ordered MgBr₁.₅I₀.₅ [P3m1, #156]
functional: PBE+D3(BJ)
a-axis length: 3.903 Å
c-axis length: 12.78 Å
mass per unit volume: 4.090 g/cc
average distance from each atom to its closest neighbor: 2.721 Å
minimum first-shell distance around Mg: 2.692 Å
maximum distance from Mg to its first-shell neighbors: 2.859 Å

wurtzite CdSe [P63mc]
functional: RPBE
average volume per atom: 30.8 Å³/atom
lab value: volume 28.05 Å³/atom (diffraction)

YScInN₃ [I4mm, #107]
functional: SCAN
formation energy per atom: -1.34 eV per atom

SnMgO₂, 2D sheet, +1% in-plane biaxial strain
functional: DFT-PBE
EA: 2.76 eV